Calculated properties

formula & space group & case & experiment & functional & remark & result \\
\hline
Pd$_3$Pt$_4$ & Immm, #71 & (100) slab, 5.5 Å thick layer & - & DFT-PBEsol & - & surface energy per unit area 2.24 J/m² \\
AlZn$_2$PdPt$_2$Ti$_3$ & Amm2, #38 & (010) slab, 12.8 Å thick layer & - & DFT (LDA) & doubtful: it includes the strain energy of another functional's geometry & surface energy per unit area 2.77 J/m² \\
Y5Ni2Te & Fmmm & neutral O interstitial, 32-atom cell & - & OFR2 & - & DOS within ~0.4 eV of E$_F$ 0.909 states/eV per atom \\
corundum-type In2O3 & R-3c & (11-20) surface, 11.0 Å film & In2O3 (Ia-3): electron affinity = 4.5 eV & r²SCAN+rVV10 & - & electron affinity 5.83 eV \\
AgSnSb & F-43m & (110) surface, 7.1 Å film & - & DFT-PBEsol & - & WF 4.42 eV \\
Co3Ni2O8 & C2/m & (100) surface, 4.4 Å film & - & DFT-r2SCAN & - & surface energy per unit area 0.94 J/m² \\
HgCu$_2$GeS$_2$Te$_2$ & Fmm2, #42 & (110) slab, 8.7 Å thick layer & - & DFT-r2SCAN & doubtful: the cells may differ in a second way, such as a distortion that only some of them made, so their differences needn't come from the stated change & surface energy per unit area 0.45 J/m² \\
MoW$_2$Ta & Fm$\bar{3}$m, #225 & (110) slab, 6.7 Å thick layer & - & DFT-r2SCAN & - & surface energy per unit area 3.37 J/m² \\
InGeS$_3$ & P$\bar{3}$1m, #162 & - & - & PBEsol+D3(BJ) & without LO-TO splitting & maximum zone-center phonon frequency (no LO-TO splitting) 389 cm^-1 \\
CoAuK$_2$O$_4$ & Amm2, #38 & (010) slab, 4.4 Å thick layer & - & SevenNet-0+D3(BJ) (machine-learned potential) & - & surface energy per unit area 0.32 J/m² \\
Ta3W2Mo & P2/m & (100) surface, 8.4 Å film & - & DFT-r2SCAN & - & mean nearest-neighbour (NN) spacing 2.629 Å; z$_{max}$ − z$_{min}$ of the slab's atomic positions 7.118 Å; shortest nearest-neighbor distance 2.468 Å \\
YbCuBi & P63mc & (10-10) surface, 7.9 Å film & - & DFT-r2SCAN & - & mean nearest-neighbour (NN) spacing 2.750 Å; z$_{max}$ − z$_{min}$ of the slab's atomic positions 6.873 Å; shortest nearest-neighbor distance 2.628 Å \\
ZrSc$_3$ & P6$_3$/mmc, #194 & (0001) slab, 5.1 Å thick layer & - & DFT-r2SCAN & - & mean nearest-neighbour (NN) spacing 2.950 Å; z$_{max}$ − z$_{min}$ of the slab's atomic positions 2.343 Å; shortest nearest-neighbor distance 2.950 Å \\
AlGa$_4$PSb$_4$ & R3m, #160 & (11$\bar{2}$0) slab, 4.2 Å thick layer & - & DFT-HSE06 & doubtful: it includes the strain energy of another functional's geometry & surface energy per unit area 0.42 J/m² \\
Ta$_7$YSe$_4$ & C2/m, #12 & small pair separation & - & HSE12 & - & DOS within ~0.4 eV of E$_F$ 0.360 states/eV per atom \\
In$_2$RhIr & P4/mmm, #123 & silver at the rhodium position, 1 in every 8 substituted & - & TM & - & DOS within ~0.4 eV of E$_F$ 0.451 states/eV per atom \\
Zr$_2$Hf$_5$N$_7$ & I4/mmm, #139 & - & - & DFT-PBEsol & - & E$_{form}$ -1.90 eV per atom \\
NiPt$_4$Co$_2$Fe$_3$ & Pmm2, #25 & (110) slab, 8.6 Å thick layer & - & DFT-PBEsol & - & DOS within ~0.2 eV of E$_F$ 0.986 states/eV per atom; spin polarization near the Fermi level -57.53 %; max. atomic spin moment m$_s$ 3.061 μB \\
V2Si2O7 & Fd-3m & S substituting for O (next to 4 V), 1 in 28 & - & r²SCAN+rVV10 & doubtful: it includes the strain energy of another functional's geometry & substitutional energy 5.68 eV \\
Al$_2$PAs & P$\bar{6}$m2, #187 & (11$\bar{2}$0) slab, 9.1 Å thick layer & - & MVS & - & calculated lowest direct band-gap energy E$_{dir}$ 1.633 eV \\
SnPb$_2$S$_2$Te & P$\bar{3}$m1, #164 & neutral tin-on-lead antisite defect, 24-atom simulation cell, with respect to the elemental phases & - & MACE-MPA-0 (machine-learned potential) & - & E$_f$ 0.21 eV \\
Bi$_2$YLa & R$\bar{3}$m, #166 & (11$\bar{2}$0) slab, 9.1 Å thick layer & - & DFT-r2SCAN & - & electron affinity 3.64 eV \\
CuAg$_3$F$_8$ & R$\bar{3}$m, #166 & neutral silver interstitial, 24 atoms per supercell & - & WC & doubtful: the run may have ended in a false, metastable or unconverged electronic or spin state & total spin magnetic moment of the cell 0.005 μB; max. atomic spin moment m$_s$ 0.003 μB \\
BaAu2 & I41/amd & (110) surface, 7.8 Å film & - & DFT-r2SCAN & - & surface energy per unit area 0.53 J/m² \\
LaAu2GaSi & P4/nmm & (100) surface, 10.8 Å film & - & DFT-r2SCAN & - & WF 4.08 eV \\
IrRaNaH$_6$ & F$\bar{4}$3m, #216 & (110) slab, 11.2 Å thick layer & - & r²SCAN+rVV10+SOC & - & surface energy per unit area 0.47 J/m² \\
Rb2Co2NiS4 & Fmmm & (110) surface, 9.8 Å film & - & HSE12s & - & total magnetic moment per atom 0.33 Bohr magnetons per atom \\
CuSr$_2$O$_2$At & R$\bar{3}$m, #166 & cobalt at the copper position, 1 in every 4 substituted & - & DFT-HSE06 & - & calculated largest energy gap near the Fermi level 3.085 eV; calculated HOMO-LUMO energy gap ΔE$_{HL}$ 3.085 eV; total spin magnetic moment of the cell 2 μB; max. atomic spin moment m$_s$ 1.985 μB \\
quaternary Heusler CrFeCoGa & F-43m & - & a = 5.79 Å (polycrystal, 295 K, X-ray diffraction) & DFT-r2SCAN & doubtful & cell length a 5.773 Å \\
Pd2InGa & P4/mmm & (110) surface, 4.3 Å film & - & DFT-HSE06 & - & WF 4.55 eV \\
Ta2O5 & Pbam & neutral O vacancy (site 3 of 3), 28-atom cell & - & DFT-r2SCAN & - & average outward displacement of the defect's nearest neighbors -0.256 Å; maximum displacement of a host atom from its unrelaxed position 0.461 Å \\
PbTi$_2$Ba$_3$O$_9$ & Amm2, #38 & neutral barium vacancy (site 1 of 2), 30-atom simulation cell, with respect to the elemental phases & - & MACE-MPA-0 (machine-learned potential) & - & E$_f$ 8.44 eV \\